DFT results

At the PET-OMAD-S (machine-learned potential) level, orthorhombic Si3Sn [Pmmn, no. 59] (same cell size and shape as GeSi3) shows a lowest optical phonon at the zone centre (negative if imaginary) of 34.22 cm⁻¹. According to vdW-DF2, monoclinic Al5Ir3 [P2/m, no. 10] has a formation energy of -0.7 eV per atom. According to r2SCAN+D3(BJ), monoclinic AuLaO3 [P21/m, no. 11] has a mean electronic relative permittivity of 5.073 and a long-wavelength refractive index (mean over directions) of 2.252. According to HSE06, tetragonal AlMnOs [P4/nmm, no. 129] (uniaxial strain ε = -2% along [100]) has a calculated band gap of 0.0 eV. According to r2SCAN, orthorhombic Ba2CaS4Sr [Cmmm, no. 65] has a lattice constant a of 8.750 Å, a lattice constant b of 12.36 Å, a lattice constant c of 4.376 Å, a density of 3.723 g/cm³ and a mean distance to the nearest neighbour of 3.062 Å. At the PBEsol level, orthorhombic Ge4Pb3Si [Amm2, no. 38] shows a volume of 29 Å³ per atom. According to r2SCAN, rhombohedral CdS2Zn [R3m, no. 160] (+4.5% [0001]/[11-20] shear strain) has an energy relative to the unstrained cell of 2.647 meV/atom and a shear stress of 0.843 GPa. At the LDA level, rhombohedral CsF6Rb2Rh [R-3, no. 148] shows an elastic Debye temperature of 144.2 K. According to HSE06, coesite (O2Si) (under biaxial strain of -1.2% in the (100) plane) has a calculated band gap of 7.8 eV. Experiment gives unstrained O2Si (amorphous, fused silica) a band gap of 9.0 eV (298 K). According to r2SCAN, tetragonal PRuSr [P4/nmm, no. 129] (under biaxial strain of -0.8% in the (001) plane) has a density of states within about 0.2 eV of the Fermi level of 0.506 states/eV per atom, an energy relative to the unstrained cell of 1.689 meV/atom and a mean in-plane stress, positive in tension of -1.462 GPa. According to AM05, monoclinic GeRuZr2 [P21/m, no. 11] (same cell size and shape as Zr2CoGe) has a calculated band gap of 0.0 eV. According to PBEsol, MgCu2SiTe4 [I-42m] has a calculated band gap of 0.7 eV. According to PBEsol, hexagonal N5Ti2W3 [P-6m2, no. 187] has a density of states within about 0.2 eV of the Fermi level of 0.304 states/eV per atom. According to HSE06, tetragonal Mg2Si2Y [P4/mmm, no. 123] (under biaxial strain of -1.6% in the (001) plane) has a volume of 20 Å³ per atom. At the PBEsol level, cubic Mg2NiPd [Fm-3m, no. 225] (remark: without LO-TO splitting) shows a highest zone-center phonon of 309 cm⁻¹. At the MEAM (force field) level, Pd4Ni [I4/mmm] (+2% uniaxial strain along [110], other dimensions held) shows an energy relative to the unstrained cell of 4.008 meV/atom and a uniaxial stress, positive in tension of 4.462 GPa. At the r2SCAN level, monoclinic LuRb2SbTe4 [P2/m, no. 10] shows a calculated smallest direct gap of 1.488 eV. According to CHGNet 0.3.0 (machine-learned potential), MnP-type SV (under biaxial strain of +1% in the (001) plane) has a volume of 14 Å³ per atom. When unstrained SV (Pnma) is measured, the volume is 14.11 Å³/atom (diffraction). At the LDA level, RuRhPt4Al6 [I4/mmm] (remark: doubtful: it includes the strain energy of another functional's geometry) shows a formation energy of -0.9 eV per atom. At the LDA level, cubic H6K2Sn [Fm-3m, no. 225] shows a lowest optical phonon at the zone centre (negative if imaginary) of 128.8 cm⁻¹. At the PBEsol level, trigonal Ca2Se3Sr [P-3m1, no. 164] shows an elastic Debye temperature of 307.1 K. At the r2SCAN level, orthorhombic O6V2Zn [Amm2, no. 38] (at 4 gigapascals) (remark: doubtful: the result may have an error that comes from the set-up or the analysis) shows a longest distance from V to its first shell of neighbours of 1.834 Å. According to r2SCAN+D3(BJ), orthorhombic Cl2H5N [Imm2, no. 44] has a lowest optical phonon at the zone centre (negative if imaginary) of 91.24 cm⁻¹. According to LDA, RbAlPH [P63mc] (+3% biaxial strain in the (0001) plane) has a volume of 21 Å³ per atom. According to SOGGA, CuAgIn4Sn4 [Amm2] has a volume of 23 Å³ per atom. At the PBEsol level, tetragonal NZr2 [I41/amd, no. 141] (remark: without LO-TO splitting) shows a highest zone-center phonon of 549 cm⁻¹. According to PBEsol, calcite-type CMgO3 (at 5 gigapascals) has a shear modulus (Hill average) of 75.05 GPa, a Young's modulus (Hill average) of 190.4 GPa, an elastic constant C11 of 296.4 GPa, an elastic constant C12 of 94.18 GPa and an elastic constant C13 of 80.95 GPa. When CMgO3 (R-3c) at ambient pressure is measured, the C12 is 75.6 GPa (ultrasonic) and the C13 is 58.8 GPa (ultrasonic). When CMgO3 (magnesite, R-3c) at ambient pressure is measured, the shear modulus is 68 GPa, the Young's modulus is 169.7 GPa and the C11 is 259 GPa. At the PBEsol level, Ba2SnSbO6 [Fm-3m] shows a volume of 15 Å³ per atom. At the SevenNet-l3i5 (machine-learned potential) level, HfPb2 [P4/nmm] (remark: doubtful: the cell is unstable against strain in DFT) shows an elastic constant C11 of 68.56 GPa, an elastic constant C12 of 68.44 GPa, an elastic constant C13 of 35.47 GPa, an elastic constant C33 of 90.44 GPa and an elastic constant C44 of -18.00 GPa. At the HSEsol level, monoclinic Co2NiRu2 [P2/m, no. 10] (remark: doubtful: the cell isn't fully relaxed) shows a volume of 12 Å³ per atom. According to LDA, K6OTe2 [Fm-3m] has a calculated band gap of 1.4 eV. According to mBJ, orthorhombic As2BaCdSr [Cmc21, no. 36] (under biaxial strain of -3% in the (001) plane) has a calculated smallest direct gap of 1.321 eV.